According to r²SCAN+U, KURuO6 [F-43m, cubic] has an average volume per atom of 14.3 Å^3/atom.
According to PBE, Li8SiAs [R-3m, rhombohedral] has an average volume per atom of 15.2 Å^3/atom.
At the PBEsol level, ThIr2Si2 [I4/mmm] shows an average volume per atom of 16.8 Å^3/atom.
At the r2SCAN level, MgV2O5 [Cmcm, orthorhombic] shows an average volume per atom of 12.6 Å^3/atom.
According to r2SCAN, GdNi5 [P6/mmm, hexagonal] has an average volume per atom of 13.3 Å^3/atom. Experimentally, it has a volume of 13.79 Å³/atom (diffraction).
At the r2SCAN level, Pm4Bi2O9 [C2/m] shows an average volume per atom of 15.6 Å^3/atom.
At the r2SCAN level, La2MnAlO6 [I4/mmm] shows an average volume per atom of 11.4 Å^3/atom.
At the r2SCAN level, MnTe [P-3m1, trigonal] shows an average volume per atom of 31.6 Å^3/atom. Experimentally, MnTe (P63/mmc) has a volume of 25.70 Å³/atom (300 K, diffraction).
At the r2SCAN level, LiIn2SbTe2 [I-4m2, tetragonal] shows an average volume per atom of 33.9 Å^3/atom.
According to r²SCAN+rVV10, PtBrCl [Cm, monoclinic] has an average volume per atom of 25.1 Å^3/atom.
At the r2SCAN level, NaCl-type MnN shows an average volume per atom of 9.2 Å^3/atom.
According to r2SCAN, YMgTl [P-62m, hexagonal] has an average volume per atom of 25.3 Å^3/atom. In the lab, YMgTl (P-62m) shows a volume of 24.92 Å³/atom (diffraction).
At the r2SCAN level, LaMgIn [P63/mmc] (no spin) shows an average volume per atom of 28.6 Å^3/atom.
According to PBE, Ag2BaO4 [I41/a] has an average volume per atom of 15.6 Å^3/atom.
At the r²SCAN+rVV10 level, KCu4Ga2 [R-3m] shows an average volume per atom of 18.0 Å^3/atom.
At the r2SCAN level, Gd6CoCuCd [Immm, orthorhombic] shows an average volume per atom of 26.8 Å^3/atom.
According to PBE, GaCrSe3 [Pnma, orthorhombic] has an average volume per atom of 24.7 Å^3/atom. When it is measured, the volume is 23.41 Å³/atom (diffraction).
According to r2SCAN, Ac2CuNiO6 [Fm-3m] has an average volume per atom of 11.9 Å^3/atom.
According to r2SCAN, Lu2Co12P7 [P-6, hexagonal] has an average volume per atom of 11.6 Å^3/atom.
According to r2SCAN, Hf2W3Fe [P63/mmc, hexagonal] has an average volume per atom of 17.3 Å^3/atom.
According to r2SCAN, Cs2Mg4SiSb2 [I4/mmm] has an average volume per atom of 31.0 Å^3/atom.
At the r²SCAN+U level, LiCo2AlO4 [Pmn21, orthorhombic] shows an average volume per atom of 11.0 Å^3/atom.
At the r2SCAN level, MnBe4Al [F-43m] shows an average volume per atom of 9.6 Å^3/atom.
According to r²SCAN+rVV10, Tl2Ag2SiS4 [Fddd, orthorhombic] has an average volume per atom of 23.4 Å^3/atom.